{"formula": "tetragonal barium zirconium titanium oxide Ba₂ZrTiO₆", "sg": "P4/mmm, no. 123", "case": "input geometry: Pmm2, No. 25", "xc": "mBJ", "calculated smallest direct gap [eV]": 3.232}
{"formula": "zinc-blende ZnSe", "sg": "F-43m", "xc": "PBE", "density [g/cm³]": 5.089, "mean distance to the nearest neighbour [Å]": 2.482, "lattice constant a [Å]": 5.733, "mean distance from the Se site to its 4 nearest neighbours [Å]": 2.482, "measured": "density 5.262 g/cm³ (cubic, single crystal, 298 K), a = 5.67 Å (298 K)"}
{"formula": "orthorhombic As1 Ba8 P1 Pb2", "sg": "Amm2, no. 38", "xc": "PBE", "density of states within about 0.4 eV of the Fermi level [states/eV per atom]": 0.648}
{"formula": "tetragonal strontium barium hafnium oxide SrBaHf₂O₆", "sg": "P4/mmm, no. 123", "xc": "CHGNet 0.3.0 (machine-learned potential)", "lowest optical phonon at the zone centre (negative if imaginary) [cm⁻¹]": 53.30}
{"formula": "orthorhombic tungsten vanadium oxide WVO₄", "sg": "Cmmm, no. 65", "case": "-1% uniaxial deformation along [010]", "xc": "PBE", "lattice constant a [Å]": 6.641, "lattice constant b [Å]": 6.784, "lattice constant c [Å]": 2.876, "density [g/cm³]": 7.659, "mean distance to the nearest neighbour [Å]": 1.957, "shortest distance from O to its first shell of neighbours [Å]": 1.941}
{"formula": "rhombohedral cobalt nickel silicide Co₃Ni₂Si₁₀", "sg": "R-3m, no. 166", "case": "-2% uniaxial deformation along [1-100]", "xc": "r2SCAN+rVV10", "density of states within about 0.4 eV of the Fermi level [states/eV per atom]": 0.209}
{"formula": "tetragonal Bi2 Cl1 O4 Y1", "sg": "P4/mmm, no. 123", "case": "biaxial ε∥ = +0.75%, (110) plane", "xc": "PBE0@PBE", "calculated band gap [eV]": 3.06, "measured": "unstrained Bi2 Cl1 O4 Y1 (P4/mmm): band gap 2.5 eV (powder, diffuse reflectance)"}
{"formula": "trigonal zirconium tin oxide ZrSn₃O₈", "sg": "P3m1, no. 156", "xc": "r2SCAN", "calculated smallest direct gap [eV]": 2.815}
{"formula": "Ga3AsSb2", "sg": "I-4m2", "xc": "revPBE", "volume [Å³ per atom]": 29.1}
{"formula": "MoN", "sg": "P63/mmc", "xc": "vdW-DF-cx", "density of states within about 0.2 eV of the Fermi level [states/eV per atom]": 0.378}
{"formula": "tetragonal magnesium manganese arsenide Mg₇MnAs₄", "sg": "P-42m, no. 111", "case": "external pressure of 3 GPa", "xc": "SevenNet-0 (machine-learned potential)", "remark": "doubtful: it relaxed to a cell whose proportions differ from the given one's by over 8%", "volume [Å³ per atom]": 21.2}
{"formula": "orthorhombic cadmium zinc tin oxide CdZnSnO₄", "sg": "Pmc2₁, no. 26", "case": "external pressure of 16 GPa", "xc": "PW91", "mean electron mass [electron masses]": 0.17}
{"formula": "NbW3S4Se4", "sg": "Pm", "xc": "PBE", "calculated band gap [eV]": 0.00}
{"formula": "omega-phase Ti", "case": "external pressure of 4 GPa", "xc": "PBEsol", "volume [Å³ per atom]": 15.9, "measured": "Ti (P63/mmc) at ambient pressure: volume 17.64 Å³/atom (diffraction)"}
{"formula": "vacancy-ordered double perovskite Cs₂PtCl₆", "sg": "Fm-3m, no. 225", "xc": "LDA", "calculated band gap [eV]": 1.86, "measured": "optical gap 2.16 eV (powder)"}
{"formula": "orthorhombic As1 Nb4 P5 Ta2", "sg": "Imm2, no. 44", "case": "biaxial ε∥ = +1.5%, (001) plane", "xc": "PBEsol", "energy relative to the unstrained cell [meV/atom]": 7.830, "mean in-plane stress, positive in tension [GPa]": 5.471}
{"formula": "B2AsN", "sg": "P-4m2", "xc": "r2SCAN", "remark": "without LO-TO splitting", "top optical phonon [cm⁻¹]": 864}
{"formula": "trigonal C1 V2", "sg": "P-3m1, no. 164", "xc": "PBEsol", "volume [Å³ per atom]": 10.6, "measured": "C1 V2 (Pbcn): volume 10.99 Å³/atom (diffraction)"}
{"formula": "cubic scandium titanium nitride ScTi₃N₄", "sg": "Pm-3m, no. 221", "case": "biaxial ε∥ = +2%, (001) plane", "xc": "PBE", "volume [Å³ per atom]": 10.3}
{"formula": "Pb2ScTaO6", "sg": "P4/mmm", "xc": "LDA", "remark": "doubtful", "mean electron mass [electron masses]": 0.42}
{"formula": "orthorhombic perovskite BaTiO₃", "xc": "GW (G0W0 from PBE)", "calculated band gap [eV]": 3.94, "measured": "BaTiO3 (perovskite, P4mm): band gap 3.22 eV"}
{"formula": "cubic Ru-Cu-Al compound RuCuAl", "sg": "F-43m, no. 216", "case": "biaxial ε∥ = +1.5%, (111) plane", "xc": "PBE", "volume [Å³ per atom]": 15.3}
{"formula": "tetragonal titanium vanadium oxide TiVO₄", "sg": "I-4m2, no. 119", "xc": "SevenNet-0 (machine-learned potential)", "lowest optical phonon at the zone centre (negative if imaginary) [cm⁻¹]": -76.46}
{"formula": "orthorhombic tantalum oxide Ta₂O₅", "sg": "Cmmm, no. 65", "case": "biaxial ε∥ = -0.5%, (001) plane", "xc": "mBJ", "calculated smallest direct gap [eV]": 4.068, "measured": "unstrained Ta2O5 (Amm2): band gap 4.0 eV (powder, diffuse reflectance)"}
{"formula": "trigonal magnesium zinc oxide MgZnO₂", "sg": "P3m1, no. 156", "case": "biaxial ε∥ = +0.5%, (0001) plane", "xc": "PET-OMat-S+D3(BJ) (machine-learned potential)", "energy relative to the unstrained cell [meV/atom]": 0.326, "mean in-plane stress, positive in tension [GPa]": 0.870}
{"formula": "hexagonal Fe-Pd compound FePd", "sg": "P6₃/mmc, no. 194", "case": "sheared by +1.8% between the [1-100] and [0001] axes", "xc": "MEAM (force field)", "energy relative to the unstrained cell [meV/atom]": 0.386, "shear stress [GPa]": 0.504}
{"formula": "monoclinic zirconium molybdenum oxide ZrMoO₅", "sg": "Pm, no. 6", "case": "biaxial ε∥ = -1%, (010) plane", "xc": "PBEsol", "remark": "doubtful", "mean electron mass [electron masses]": 0.89}
{"formula": "D022 NbGa₃", "xc": "LDA", "remark": "without LO-TO splitting", "top optical phonon [cm⁻¹]": 255}
{"formula": "triclinic Ba-Mn-Bi compound Ba₃Mn₄Bi₈", "sg": "P-1, no. 2", "xc": "PBE", "volume [Å³ per atom]": 31.7}
{"formula": "tetragonal strontium hafnium titanium oxide Sr₂HfTiO₆", "sg": "P4/mmm, no. 123", "case": "+0.5% uniaxial deformation along [100]", "xc": "PET-OMat-S (machine-learned potential)", "volume [Å³ per atom]": 13.3}
{"formula": "trigonal Cu1 Ge1 Sb2 Te5", "sg": "P3m1, no. 156", "case": "-1.5% uniaxial deformation along [1-100], cell otherwise fixed", "xc": "rev-vdW-DF2", "mean distance to the nearest neighbour [Å]": 2.893, "shortest distance from Ge to its first shell of neighbours [Å]": 2.927, "longest distance from Ge to its first shell of neighbours [Å]": 2.978}
{"formula": "rhombohedral Ge1 Ni4 Si3", "sg": "R3, no. 146", "xc": "MACE-MPA-0 (machine-learned potential)", "volume [Å³ per atom]": 11.7}